Calculated properties

PBE run on AgInAu2Sn in P3m1, at 6 GPa finished: volumetric strain = -7.144 %
PBE run on ordered AgIn0.5Ga0.5Se2 in Ama2, orthorhombic finished: formation energy = -0.37 eV per atom
PET-MAD-S 1.6 (machine-learned potential) run on rhombohedral copper scandium oxide finished: volume per atom = 12.7 Å3/atom [observed: volume 12.75 Å³/atom (diffraction)]
r2SCAN run on Ca2CoO3F in Cmme, orthorhombic finished: maximum local spin moment = 2.610 Bohr magnetons